Computed values

Within DFT-PBEsol, orthorhombic Pt5Zn3 (No. 65) is found to have a length of lattice vector a of 7.344 angstrom, a lattice parameter b of 7.905 angstrom, a length of lattice vector c of 3.945 angstrom, a mass density of 16.99 g/cm³ and a mean distance to the closest neighbouring atom of 2.658 angstrom.
rhombohedral Al5NPAs3 (No. 160) (at 6 GPa) was studied in hybrid DFT (HSE06), where its length of lattice vector a equals 3.731 angstrom, its length of lattice vector c equals 46.11 angstrom, its mass density equals 3.627 g/cm³, its mean distance to the closest neighbouring atom equals 2.224 angstrom, its minimum first-shell distance around As equals 2.343 angstrom and its maximum distance from As to its first-shell neighbors equals 2.392 angstrom.
tetragonal FeIr4Zn2Sn (No. 123) was studied in DFT-PBEsol, where its length of lattice vector a equals 4.311 angstrom, its length of lattice vector c equals 6.107 angstrom, its mass density equals 15.72 g/cm³ and its mean distance to the closest neighbouring atom equals 2.624 angstrom.
Within DFT (r2SCAN), cubic TiTcPtAl (No. 216) is found to have a length of lattice vector a of 6.131 angstrom, a mass density of 10.60 g/cm³ and a mean distance to the closest neighbouring atom of 2.655 angstrom.
monoclinic BaHfAsPO8 (No. 8) (+2.4% biaxial strain in the (100) plane) was studied in hybrid DFT (HSE06), where its length of lattice vector a equals 8.499 angstrom, its lattice parameter b equals 5.560 angstrom, its length of lattice vector c equals 8.123 angstrom, its mass density equals 4.758 g/cm³, its mean distance to the closest neighbouring atom equals 1.733 angstrom and its minimum first-shell distance around P equals 1.509 angstrom.
Within HSE06+D3, monoclinic Te2O2SeS (No. 6) (remark: doubtful: two programs disagree under rev-vdW-DF2) is found to have a length of lattice vector a of 4.421 angstrom.
Within r2SCAN+rVV10, hexagonal ordered Ge0.75Si0.25C (No. 187) (-2% uniaxial strain along [11-20]) is found to have a length of lattice vector a of 3.184 angstrom, a length of lattice vector c of 13.78 angstrom, a mass density of 4.093 g/cm³, a mean distance to the closest neighbouring atom of 1.822 angstrom, a minimum first-shell distance around Si of 1.820 angstrom and a maximum distance from Si to its first-shell neighbors of 1.838 angstrom.
hexagonal ordered W0.5Mo0.5S2 (No. 187) was studied in rev-vdW-DF2, where its length of lattice vector a equals 3.169 angstrom, its length of lattice vector c equals 12.36 angstrom, its mass density equals 6.304 g/cm³ and its mean distance to the closest neighbouring atom equals 2.413 angstrom.
orthorhombic Ga6AlAsSb6 (No. 44) was studied in DFT (r2SCAN), where its length of lattice vector a equals 4.293 angstrom, its lattice parameter b equals 30.06 angstrom, its length of lattice vector c equals 6.063 angstrom, its mass density equals 5.309 g/cm³ and its mean distance to the closest neighbouring atom equals 2.600 angstrom.
Within HSE06+D3, orthorhombic GeH2ClI (No. 33) (at 2 GPa) is found to have a length of lattice vector a of 8.501 angstrom, a lattice parameter b of 4.184 angstrom, a length of lattice vector c of 23.59 angstrom, a mass density of 3.752 g/cm³, a mean distance to the closest neighbouring atom of 1.841 angstrom and a minimum first-shell distance around I of 2.518 angstrom.
MgVF6 (C2/m) (+1% biaxial strain in the (100) plane) was studied in DFT (r2SCAN), where its length of lattice vector a equals 17.14 angstrom, its lattice parameter b equals 5.501 angstrom, its length of lattice vector c equals 7.573 angstrom, its mass density equals 2.936 g/cm³, its mean distance to the closest neighbouring atom equals 1.825 angstrom and its minimum first-shell distance around F equals 1.758 angstrom.
rhombohedral V2Ta3Nb2C7 (No. 160) (+2.4% uniaxial strain along [0001]) was studied in DFT (r2SCAN), where its length of lattice vector a equals 3.098 angstrom, its length of lattice vector c equals 54.13 angstrom, its mass density equals 10.13 g/cm³, its mean distance to the closest neighbouring atom equals 2.190 angstrom, its minimum first-shell distance around V equals 2.132 angstrom and its maximum distance from V to its first-shell neighbors equals 2.167 angstrom.
monoclinic Sc4ZrS (No. 15) (at 2 GPa) was studied in DFT (r2SCAN), where its length of lattice vector a equals 15.10 angstrom, its lattice parameter b equals 5.875 angstrom, its length of lattice vector c equals 6.305 angstrom, its mass density equals 3.735 g/cm³, its mean distance to the closest neighbouring atom equals 2.600 angstrom and its minimum first-shell distance around S equals 2.461 angstrom.
Within DFT-PBEsol, rhombohedral BaGdS2 (No. 166) is found to have a length of lattice vector a of 4.090 angstrom, a length of lattice vector c of 21.09 angstrom, a mass density of 5.850 g/cm³, a mean distance to the closest neighbouring atom of 2.875 angstrom, a minimum first-shell distance around Gd of 2.800 angstrom and a maximum distance from Gd to its first-shell neighbors of 2.800 angstrom.
hexagonal BaSb (No. 189) was studied in DFT (r2SCAN), where its length of lattice vector a equals 9.323 angstrom, its length of lattice vector c equals 6.972 angstrom, its mass density equals 4.919 g/cm³, its mean distance to the closest neighbouring atom equals 3.234 angstrom and its d_min(Ba–any atom) equals 3.525 angstrom.
Within DFT-PBEsol, trigonal MnCo3Al2 (No. 164) (+1.5% uniaxial strain along [0001]) is found to have a length of lattice vector a of 3.970 angstrom, a length of lattice vector c of 9.917 angstrom, a mass density of 7.011 g/cm³, a mean distance to the closest neighbouring atom of 2.434 angstrom, a minimum first-shell distance around Co of 2.430 angstrom and a maximum distance from Co to its first-shell neighbors of 2.516 angstrom.
orthorhombic Zr2TaVGe2 (No. 71) was studied in DFT (r2SCAN), where its length of lattice vector a equals 3.690 angstrom, its lattice parameter b equals 3.898 angstrom, its length of lattice vector c equals 14.75 angstrom, its mass density equals 8.758 g/cm³ and its mean distance to the closest neighbouring atom equals 2.703 angstrom.
Within DFT (r2SCAN), monoclinic Ag3Al5 (No. 8) (+1% biaxial strain in the (001) plane) is found to have a length of lattice vector a of 18.08 angstrom, a lattice parameter b of 2.952 angstrom, a length of lattice vector c of 4.970 angstrom, a mass density of 5.764 g/cm³, a mean distance to the closest neighbouring atom of 2.756 angstrom and a minimum first-shell distance around Ag of 2.724 angstrom.
orthorhombic Sr2Cu2O5 (No. 55) was studied in DFT (r2SCAN), where its length of lattice vector a equals 5.478 angstrom, its lattice parameter b equals 10.88 angstrom, its length of lattice vector c equals 3.703 angstrom, its mass density equals 5.750 g/cm³, its mean distance to the closest neighbouring atom equals 2.022 angstrom and its minimum first-shell distance around O equals 1.839 angstrom. In the lab, it shows a = 5.424, b = 10.837, c = 3.731 Å (powder X-ray diffraction, on the paper's own axes).
Within DFT (r2SCAN), hexagonal Cu6InSn (No. 187) is found to have a length of lattice vector a of 5.500 angstrom, a length of lattice vector c of 4.263 angstrom, a mass density of 9.144 g/cm³ and a mean distance to the closest neighbouring atom of 2.603 angstrom.
orthorhombic Pd3S (No. 63) (+1% biaxial strain in the (010) plane) was studied in DFT (r2SCAN), where its length of lattice vector a equals 7.432 angstrom, its lattice parameter b equals 5.304 angstrom, its length of lattice vector c equals 6.471 angstrom, its mass density equals 9.148 g/cm³, its mean distance to the closest neighbouring atom equals 2.319 angstrom and its minimum first-shell distance around Pd equals 2.299 angstrom. When unstrained Pd3S (orthorhombic high-temperature phase, Ama2) is measured, the density is 9.58 g/cm³ (quenched, direct density measurement).
rhombohedral Ta5CN4 (No. 166) (at 4.5 GPa) was studied in DFT (r2SCAN), where its length of lattice vector a equals 3.115 angstrom, its length of lattice vector c equals 37.94 angstrom, its mass density equals 15.20 g/cm³, its mean distance to the closest neighbouring atom equals 2.178 angstrom, its minimum first-shell distance around Ta equals 2.157 angstrom and its maximum distance from Ta to its first-shell neighbors equals 2.270 angstrom.
MnVSe3 (P21/m) (+2.25% biaxial strain in the (001) plane) was studied in r2SCAN+rVV10, where its length of lattice vector a equals 6.895 angstrom, its lattice parameter b equals 3.569 angstrom, its length of lattice vector c equals 9.020 angstrom, its mass density equals 5.430 g/cm³, its mean distance to the closest neighbouring atom equals 2.492 angstrom and its minimum first-shell distance around Mn equals 2.475 angstrom.
Within hybrid DFT (HSE06), orthorhombic K2HfHF5 (No. 38) (at 16 GPa) is found to have a length of lattice vector a of 3.202 angstrom, a lattice parameter b of 10.36 angstrom, a length of lattice vector c of 6.111 angstrom, a mass density of 5.779 g/cm³, a mean distance to the closest neighbouring atom of 2.135 angstrom and a minimum first-shell distance around F of 2.042 angstrom.
NaLiBeGeSe4 (I-4) (+0.5% uniaxial strain along [001]) was studied in hybrid DFT (HSE06), where its length of lattice vector a equals 6.203 angstrom, its length of lattice vector c equals 9.624 angstrom, its mass density equals 3.834 g/cm³, its mean distance to the closest neighbouring atom equals 2.385 angstrom, its minimum first-shell distance around Se equals 2.249 angstrom and its maximum distance from Se to its first-shell neighbors equals 2.827 angstrom.
orthorhombic ordered CrTeBr0.5I0.5 (No. 25) (no spin) was studied in rev-vdW-DF2, where its length of lattice vector a equals 3.480 angstrom, its lattice parameter b equals 5.137 angstrom, its length of lattice vector c equals 8.611 angstrom, its mass density equals 6.104 g/cm³ and its mean distance to the closest neighbouring atom equals 2.557 angstrom.
Within rev-vdW-DF2, Pt2Sn2MoWS12 (C2) is found to have a length of lattice vector a of 12.66 angstrom, a lattice parameter b of 10.92 angstrom, a length of lattice vector c of 6.303 angstrom, a mass density of 5.674 g/cm³, a mean distance to the closest neighbouring atom of 2.435 angstrom and a lattice angle β of the conventional cell of 119.8 deg.
Within HSE06+D3, CS2 (P42/mnm) (+2.25% biaxial strain in the (001) plane) is found to have a length of lattice vector a of 5.562 angstrom, a length of lattice vector c of 6.138 angstrom, a mass density of 1.331 g/cm³, a mean distance to the closest neighbouring atom of 1.542 angstrom, a minimum first-shell distance around C of 1.542 angstrom and a maximum distance from C to its first-shell neighbors of 1.542 angstrom. When unstrained CS2 (Cmce) is measured, the density is 1.554 g/cm³.
monoclinic ordered SbGaS0.5Se2.5 (No. 8) (+1.5% uniaxial strain along [001]) was studied in HSE06+D3, where its length of lattice vector a equals 19.96 angstrom, its lattice parameter b equals 3.713 angstrom, its length of lattice vector c equals 6.988 angstrom, its mass density equals 5.430 g/cm³, its mean distance to the closest neighbouring atom equals 2.576 angstrom and its minimum first-shell distance around Ga equals 2.475 angstrom.
Within DFT (r2SCAN), trigonal Au3Cu2 (No. 164) is found to have a length of lattice vector a of 4.255 angstrom, a length of lattice vector c of 5.235 angstrom, a mass density of 14.53 g/cm³, a mean distance to the closest neighbouring atom of 2.591 angstrom, a minimum first-shell distance around Au of 2.591 angstrom and a maximum distance from Au to its first-shell neighbors of 3.058 angstrom.
Within hybrid DFT (HSE06), SrMgZnF6 (P312) (+1% biaxial strain in the (0001) plane) is found to have a length of lattice vector a of 5.359 angstrom, a length of lattice vector c of 5.146 angstrom, a mass density of 3.779 g/cm³, a mean distance to the closest neighbouring atom of 2.054 angstrom, a minimum first-shell distance around Mg of 1.997 angstrom and a maximum distance from Mg to its first-shell neighbors of 1.997 angstrom.
Within DFT-PBEsol, hexagonal RbYbS2 (No. 194) is found to have a length of lattice vector a of 3.943 angstrom, a length of lattice vector c of 15.10 angstrom, a mass density of 5.272 g/cm³ and a mean distance to the closest neighbouring atom of 2.836 angstrom.